In2AgPSe2 (No. 119)
functional: WC
lowest optical-branch frequency at the BZ center (negative for an imaginary mode): 30.01 1/cm

Ca4NAsTe (No. 63)
functional: r²SCAN
remark: without LO-TO splitting
highest Γ-point phonon frequency: 490 1/cm

RuFeSi8 (No. 65)
functional: HSE
remark: without LO-TO splitting
highest Γ-point phonon frequency: 482 1/cm

HgMgAg2F6 (No. 148)
functional: optB86b-vdW
theoretical electronic band gap: 1.05 eV

InLa7 (No. 225), under uniaxial strain of +1.5% in the [110] direction
functional: PET-MAD-S 1.6 (machine-learned potential)
remark: doubtful: this method may have relaxed the cell to another structure than the given one
E(ε) − E(0): -2.932 meV/atom
stress along the uniaxial loading direction (positive for tension): -0.698 GPa

Ag3VO4 (Imm2)
functional: PET-OMat-S (machine-learned potential)
remark: doubtful: it relaxed to a cell whose proportions differ from the given one's by over 8%
volume: 15.7 Å³/atom
observed: Ag3VO4 (C2/c): volume 14.58 Å³/atom (100 K, diffraction)

Ra2ZnWO6 (Fm-3m)
functional: DFT-LDA
average electron effective mass: 1.32 mₑ

CdNa2SiSe2Te2 (No. 5), lattice parameters set to Ag2CdSiSe2Te2 values
functional: HSE
theoretical direct gap Eg,dir: 1.974 eV

CoNiO3 (R-3)
functional: CHGNet 0.3.0 (machine-learned potential)
remark: without LO-TO splitting
highest Γ-point phonon frequency: 483 1/cm

Ti4PtLi (P4/mmm), -1.6% biaxial strain in the (110) plane
functional: PET-OMat-S (machine-learned potential)
lowest optical-branch frequency at the BZ center (negative for an imaginary mode): 102.6 1/cm

TiZrPb2O6 (No. 8), biaxial ε∥ = -4.5%, (010) plane
functional: DFT-LDA
volume: 12.4 Å³/atom

ZnPtSr (No. 194)
functional: GGA-PBEsol
remark: doubtful
electronic density of states near the Fermi level (within about 0.2 eV): 0.356 states/eV per atom

Zn4Si3GeN8 (No. 1)
functional: GGA-PBEsol
remark: doubtful
hole effective mass (harmonic mean over directions): 1.622 mₑ

HfIr3 (Pm-3m), +2.25% shear strain between [001] and [110]
functional: HSE
remark: without LO-TO splitting
highest Γ-point phonon frequency: 184 1/cm

BaSr2Al4O9 (R-3m)
functional: r²SCAN
remark: without LO-TO splitting
highest Γ-point phonon frequency: 766 1/cm

Ca2Zn2GeSn (No. 187)
functional: optB88-vdW
lowest optical-branch frequency at the BZ center (negative for an imaginary mode): -78.60 1/cm

Sb6S3Se2Te4 (Cm)
functional: r²SCAN+D3(BJ)
lowest optical-branch frequency at the BZ center (negative for an imaginary mode): -43.09 1/cm

SnSr4Te5 (No. 139), uniaxial [001] strain of +1.5%, laterally clamped
functional: GW (G0W0 from PBE)
theoretical direct gap Eg,dir: 1.220 eV

Al2MgO4 spinel (No. 227), under uniaxial strain of +1.6% in the [110] direction
functional: PET-MAD-S 1.6 (machine-learned potential)
volume: 9.5 Å³/atom
observed: unstrained Al2MgO4 (Fd-3m): volume 9.42 Å³/atom (diffraction)

T′-CuLa2O4 (No. 139), biaxial ε∥ = +1%, (110) plane
functional: r²SCAN+D4
volume: 14.5 Å³/atom
observed: unstrained CuLa2O4 (Cmce): volume 13.58 Å³/atom (diffraction)

Mg2CdZnS4 (Amm2)
functional: r²SCAN
remark: without LO-TO splitting
highest Γ-point phonon frequency: 362 1/cm

SnIn2Sb (No. 160)
functional: r²SCAN
ΔHf: 0.06 eV per atom

vacancy-ordered double perovskite HfCs2Br6
functional: r²SCAN
lowest optical-branch frequency at the BZ center (negative for an imaginary mode): 31.58 1/cm
orientation-averaged phonon thermal conductivity at room temperature: 0.284 W/(m·K)
Tr(κL)/3 at room temperature with zero isotopic mass variance: 0.284 W/(m·K)

CaZn2Ge2 (C2/m)
functional: r²SCAN
volume: 19.1 Å³/atom
observed: CaZn2Ge2 (I4/mmm): volume 19.23 Å³/atom (diffraction)

La4C4SO3 (No. 8)
functional: DFT-LDA
remark: doubtful
average electron effective mass: 1.97 mₑ

CuNiTiSi2 (No. 119)
functional: GGA-PBEsol
bulk modulus K: 170 GPa

NbF2Cl2 (P2/c), at 4.5 GPa
functional: DFT-LDA
electronic density of states near the Fermi level (within about 0.2 eV): 0.962 states/eV per atom

FeKO6Cl (No. 149)
functional: PBE0
remark: without LO-TO splitting
highest Γ-point phonon frequency: 853 1/cm

Al3CoIr2Ti3 (No. 189)
functional: HISS
net magnetization: 0.03 μ_B/atom

Al2Ga2Sb3As (No. 25)
functional: MN15-L
average electron effective mass: 0.15 mₑ

In4S5Te (No. 12)
functional: r²SCAN
remark: without LO-TO splitting
highest Γ-point phonon frequency: 337 1/cm

GaSc2YN4 (No. 65), biaxial ε∥ = -0.8%, (001) plane
functional: r²SCAN
E(ε) − E(0): 2.069 meV/atom
average in-plane stress (tensile positive): -3.308 GPa